DFT results

PET-MAD-S 1.6 (machine-learned potential) run on Na2WSe4 in Fd-3m finished: shear modulus (Hill average) = 11.93 GPa, Young's modulus (Hill average) = 30.95 GPa, elastic constant C11 = 48.74 GPa, elastic constant C12 = 13.85 GPa, elastic constant C44 = 9.21 GPa
r²SCAN+D3(BJ) run on ordered WSe0.25Te1.75 in Pm finished: lattice constant a = 6.207 Å, lattice constant b = 3.472 Å, lattice constant c = 14.18 Å, density = 9.282 g/cm³, mean distance to the nearest neighbour = 2.720 Å, β of the conventional cell = 91.28 °
PET-MAD-S 1.6 (machine-learned potential) run on Al5GaP6 in P31m, +1.6% biaxial strain in the (0001) plane finished: energy relative to the unstrained cell = 6.051 meV/atom, mean in-plane stress, positive in tension = 2.896 GPa
DFT-r2SCAN run on HfTa2C3 in P2_1/m finished: density of states within about 0.4 eV of the Fermi level = 0.259 states/eV per atom, energy relative to the P2/m order = -10.18 meV/atom
GW (G0W0@PBE) run on ScTaO4 in P2_1/c finished: computed band gap = 3.99 eV
DFT-PBEsol run on TiNiSi in P-62m finished: formation energy = -0.76 eV per atom
SevenNet-l3i5+D3(BJ) (machine-learned potential) run on ZnSn3O4 in I4mm, +2% uniaxial strain parallel to [001] finished: energy relative to the unstrained cell = 0.596 meV/atom, uniaxial stress, positive in tension = 0.546 GPa
r²SCAN+rVV10 run on FePd2Pt in Pmmm finished: density of states within about 0.2 eV of the Fermi level = 0.744 states/eV per atom, mean Fermi velocity = 3.883 10⁵ m/s, spin polarisation near the Fermi level = -49.16 %, largest spin moment on one atom = 3.399 μB
DFT-PBE run on ordered Mg0.5Zn0.5O in P-4m2, (110) in-plane biaxial strain of -1.6% finished: volume = 12.1 Å³ per atom
MACE-MPA-0 (machine-learned potential) run on ZnCdTa2O7 in Imma finished: shear modulus (Hill average) = 82.58 GPa, Young's modulus (Hill average) = 209.9 GPa, Poisson's ratio (Hill average) = 0.271, longitudinal speed of sound in a polycrystal = 5.871 km/s, transverse speed of sound in a polycrystal = 3.291 km/s, elastic Debye temperature = 464.9 K
DFT-r2SCAN run on LaPd2As2 in I4/mmm finished: density of states within about 0.2 eV of the Fermi level = 0.308 states/eV per atom
DFT-PBE run on ordered Sc0.875In0.125N in C2/m finished: lattice constant a = 11.12 Å, lattice constant b = 6.415 Å, lattice constant c = 5.558 Å, density = 4.814 g/cm³, mean distance to the nearest neighbour = 2.235 Å, β of the conventional cell = 109.5 °
DFT-PBE run on HfZr2C3 in I4/mmm, in the HfTa2C3 lattice finished: mean distance to the nearest neighbour = 2.252 Å, mean distance from the Zr site to its 6 nearest neighbours = 2.266 Å
vdW-DF-cx run on cubic K2TeBr6 in Fm-3m finished: volume = 33.6 Å³ per atom; vs measured: volume 34.47 Å³/atom (diffraction)
DFT-PBEsol run on Sc2Ti2O7 in C2/m, +0.75% uniaxial strain parallel to [100] (remark: without LO-TO splitting) finished: highest zone-center phonon = 865 cm⁻¹
DFT-r2SCAN run on SrP2 in I4/mmm finished: lowest optical phonon at the zone centre (negative if imaginary) = 144.8 cm⁻¹